| formula | symmetry | system | theory | computed band gap [eV] | observed |
|---|---|---|---|---|---|
| ordered In0.5Ga0.5S | #160 | - | r2SCAN+rVV10 | 1.45 | - |
| cubic scandium(III) oxide | - | - | HSE06 | 5.69 | band gap 6.0 eV (cubic) |
| Sn3TeS6 | #5 | - | r2SCAN+rVV10 | 0.42 | - |
| ZnGa2GeN4 | #31 | - | DD-RSH-CAM with spin-orbit coupling | 3.70 | ZnGa2GeN4 (alloy, P63mc): band gap 3.02 eV |
| YAuO2 | #166 | - | DD-r2SCANH with spin-orbit coupling | 3.94 | - |
| GaGeCN | #156 | - | HSE06 | 3.09 | - |
| Ba3Si4P6 | #11 | - | r2SCAN | 0.69 | - |
| Ti7MoN8 | #160 | no spin | r2SCAN | 0.00 | - |
| aluminium orthoborate | #15 | - | DD-RSH-CAM | 10.61 | - |
| Ta2Se | P4/nmm | - | optB86b-vdW | 0.00 | band gap 0 eV (a metal, no gap) |
| ZrTaCN | #129 | - | r2SCAN | 0.00 | - |
| Li2AgIn2AlTe6 | I-42d | - | HSE06 | 2.07 | - |
| ScAgCd | #107 | - | r2SCAN+rVV10 | 0.00 | - |
| CsCuZnTe2 | I-4m2 | - | HSE06 | 1.71 | - |
| ZrSn3O8 | P2 | - | DD-r2SCANH with spin-orbit coupling | 5.22 | - |
| dilithium peroxide | #174 | - | HSE06 | 3.96 | Li2O2 (P63/mmc): optical gap 3.0 eV (powder, 295 K, UV/Vis diffuse reflectance) |
| CdIn2TiO6 | R3 | - | HSE06 | 3.81 | - |
| HfZrTa2O9 | #6 | - | HSE06 | 3.89 | - |
| Ag2Mg2CdTe4 | #164 | - | r2SCAN+rVV10 | 0.86 | - |
| PZT 75/25 | #6 | - | r2SCANh | 3.98 | - |
| PdGeSe | #29 | - | HSE06 | 0.00 | - |
| RbReN2 | Fd-3m | - | r2SCAN | 0.00 | - |
| Rb5SnP3 | #14 | - | HSE06 | 1.54 | - |
| TiO2 | P-31m | - | HSE06 | 3.50 | TiO2 (phase not stated): band gap 3.2 eV |